[DFT-r2SCAN] (111) tetragonal Mn2Si surface (No. 129): work function φ = 4.37 eV
[DFT-r2SCAN] SrSnIr2O6 (C2/m), (001) surface: γ_surf = 0.84 J/m^2
[DFT-r2SCAN] orthorhombic TaNbNi6 (No. 25): ρ_calc = 10.82 g/cm3, energy above the lowest-energy combination of other phases = 2 meV per atom, cohesive energy (E_coh) = 5.60 eV/atom, DOS at EF = 0.61 per eV per atom
[Eliashberg theory (on r2SCAN's linear response, with PBEsol's spin-orbit correction)] cubic Ti7TaC8 (No. 225): Sommerfeld coefficient γ (r2SCAN, SOC-corrected where applicable) = 8.15 mJ/(mol K²), anisotropic Eliashberg Tc (r2SCAN, with any spin-orbit correction) = 0.0 K, electron-phonon interaction constant λ = 0.30, Tc (iso. Eliashberg, r2SCAN, incl. any SOC correction) = 0.0 K, λ⟨ω²⟩ (r2SCAN, with any SOC correction) = 972 meV², electron-phonon-coupling-weighted log-average phonon energy = 46.5 meV
[r2SCAN, from the optical spectrum] tetragonal Na3IrB (No. 129): ħω_p (Drude) = 4.36 eV
[r2SCAN+rVV10] cubic BiSb (No. 225): volume = 31.6 Å³ per atom
[r2SCAN+D4] monoclinic Pt6SbAsTe2 (No. 11): volume = 20.1 Å³ per atom
[DFT-r2SCAN] rhombohedral Li3GeSb3Te7 (No. 160): bulk modulus = 34 GPa
[DFT-r2SCAN] cubic PdGaAs (No. 216): ρ_calc = 7.70 g/cm3, cohesive energy (E_coh) = 3.57 eV/atom, DOS at EF = 0.316 per eV per atom
[DFT-HSE06] In3GaO6 (R-3): computed band-gap energy = 3.03 eV
[DFT-r2SCAN] LuNi7O12 (Im-3): ρ_calc = 7.12 g/cm3, cohesive energy (E_coh) = 4.92 eV/atom, DOS at EF = 0.19 per eV per atom
[DFT-HSE06] Nb3Sb3O13 (Cm) (remark: without LO-TO splitting): highest optical phonon frequency at Γ = 928 1/cm
[DFT-HSE06] cubic Sn18Ge5 (No. 217): computed band-gap energy = 0.40 eV
[r2SCAN+rVV10] GeSe (R-3m): bulk modulus = 33 GPa [experiment: GeSe (Pnma): bulk modulus 37.9 GPa]
[Meep, on PBEsol] hexagonal BiInS2 (No. 193), gap: HSE06, wavelength: 193, period: 100, width: 30, height: 150: 193 nm extinction ratio as a wire-grid polarizer = 20.4 dB, TM transmittance of the wire-grid polarizer at 193 nm = 28 %
[r2SCAN+rVV10] KPbAs (Pnma): bulk modulus = 19 GPa
[DFT-PBEsol] monoclinic Cu5S2Cl3 (No. 5): net magnetic moment μ = 0.00 Bohr magnetons per atom
[DFT-HSE06] orthorhombic CdZn(CN2)2 (No. 24): computed band-gap energy = 4.11 eV
[G0W0 from r2SCAN (with r2SCAN's spin-orbit coupling added)] tetragonal MoOF4 (No. 79): computed minimum direct band gap (G0W0+SOC) = 7.33 eV, computed G0W0+SOC direct–fundamental gap difference = 0.08 eV
[DFT-r2SCAN] monoclinic Ta2W3Si10 (No. 12): modulus of rigidity (G) = 180 GPa, Young modulus = 422 GPa
[r2SCAN+rVV10] tetragonal Be2PoTe (No. 122): net magnetic moment μ = 0.00 Bohr magnetons per atom
[r2SCAN, harmonic] orthorhombic TiRu6Ga5 (No. 65): phonon cutoff frequency from r2SCAN = 275 1/cm, lowest phonon frequency at cell-doubling wave vectors from r2SCAN (negative values denote imaginary modes) = 65 1/cm, upper bound over lower bound of the lowest forbidden phonon frequency range (DFT-r2SCAN, 1 if there is none) = 1, CV per unit volume at 298 K (r²SCAN, harmonic) = 2.84 MJ/(m³·K)
[DFT-r2SCAN] Pd4Be7Si (P-3m1), spin-orbit: if heavy: Allen-Dynes logarithmic average frequency ωln (r2SCAN, any SOC correction included) = 17.8 meV, clean-limit London penetration depth (r2SCAN, with any spin-orbit correction) = 53 nm, r2SCAN superconducting coherence length in the clean limit, including any spin-orbit correction = 471 nm, relative width of the superconducting gap distribution on the Fermi surface in r2SCAN, with any spin-orbit coupling correction = 59 %, λ⟨ω²⟩ (r2SCAN, with any SOC correction) = 619 meV²
[DFT-r2SCAN] (02-21) rhombohedral K3Zn7TlSn6Sb10 surface (No. 161): γ_surf = 0.40 J/m^2